DFT results

We ran GGA-PBE on IrRu3 (R-3m) and found that its D_calc is 14.70 g/cm^3, its average nearest-neighbor distance ⟨dNN⟩ is 2.686 angstrom, its a is 2.703 angstrom, its c-axis lattice parameter is 26.52 angstrom and its mean Ru-site bond distance (CN = 12) is 2.701 angstrom.

We ran GGA-PBE on CuAgO (F-43m) and found that its D_calc is 7.461 g/cm^3, its average nearest-neighbor distance ⟨dNN⟩ is 2.384 angstrom, its a is 5.505 angstrom and its mean Cu-site bond distance (CN = 4) is 2.384 angstrom.

When FeMnB2 (I-4m2) is calculated with GGA-PBEsol, the D_calc is 6.943 g/cm^3, the average nearest-neighbor distance ⟨dNN⟩ is 1.959 angstrom, the a is 2.905 angstrom, the c-axis lattice parameter is 15.01 angstrom and the mean Mn-site bond distance (CN = 7) is 2.142 angstrom.

When Sb (Fm-3m) is measured, a = 4.61 Å (diffraction). When Sb (A7, R-3m) is measured, the density is 6.62 g/cm³. When elemental antimony (Fm-3m) is calculated with GGA-PBE, the D_calc is 7.363 g/cm^3, the average nearest-neighbor distance ⟨dNN⟩ is 3.386 angstrom, the a is 4.789 angstrom and the mean Sb-site bond distance (CN = 12) is 3.386 angstrom.

We ran GGA-PBE on Al4PAsSb2 (Pm) and found that its D_calc is 3.666 g/cm^3, its average nearest-neighbor distance ⟨dNN⟩ is 2.490 angstrom, its a is 5.890 angstrom, its unit-cell parameter b is 4.187 angstrom, its c-axis lattice parameter is 8.401 angstrom and its conventional unit cell angle β is 90.02 °.

We ran r²SCAN on LaLuSc2O6 (P-3m1) and found that its D_calc is 5.869 g/cm^3, its average nearest-neighbor distance ⟨dNN⟩ is 2.114 angstrom, its a is 3.640 angstrom, its c-axis lattice parameter is 12.32 angstrom and its mean Lu-site bond distance (CN = 6) is 2.297 angstrom.

When TiMoN (Fdd2) is calculated with GGA-PBEsol, the D_calc is 7.395 g/cm^3 and the average nearest-neighbor distance ⟨dNN⟩ is 2.040 angstrom.

We ran GGA-PBEsol on Sc6GaAlN8 (P3m1) and found that its D_calc is 3.960 g/cm^3, its average nearest-neighbor distance ⟨dNN⟩ is 2.013 angstrom, its a is 7.215 angstrom, its c-axis lattice parameter is 4.451 angstrom and its mean Sc-site bond distance (CN = 4) is 2.138 angstrom.